First-principles data

Task: estimate the HSE06 result for tetradymite-type Sb$_{2}$Te$_{2}$Se (#166).
Answer: computed least direct gap 0.36 eV
Experiment gives it a band gap of 0.34 eV (296 K, optical transmission).

Q: What does r2SCAN+rVV10 with independent particles and HSE06's gap, where absorption reaches 1 per μm give for Cu2GeSeS2 (Cc)?
A: The photon energy at which absorption reaches 1 per μm is 1.13 eV.

Q: What does r2SCAN give for stannite Cu2CdSiTe4 (I-42m)?
A: The lattice thermal conductivity in its best direction at 300 K by the Boltzmann equation in r2SCAN is 5.32 W/(m K).

Task: estimate the r2SCAN result for half-Heusler TiNiSn (#216) (temperature: 300, grain: 1).
Answer: lattice thermal conductivity in its best direction at 300 K by the Boltzmann equation in r2SCAN 17.69 W/(m K), mean lattice thermal conductivity with one isotope of each element at 300 K by the Boltzmann equation in r2SCAN 18.70 W/(m K), share of the heat-carrying phonons' scattering that is by four-phonon collisions at 300 K by the Boltzmann equation in r2SCAN 3.2 %, free path beyond which half of the heat is carried at 300 K by the Boltzmann equation in r2SCAN 102.9 nm, lattice thermal conductivity along a at 300 K by the Boltzmann equation in r2SCAN 17.69 W/(m K) and lattice thermal conductivity along b at 300 K by the Boltzmann equation in r2SCAN 17.69 W/(m K)
When TiNiSn (F-43m) is measured, the thermal conductivity is 7 W/(m K) (half-Heusler, 298 K, cast, total).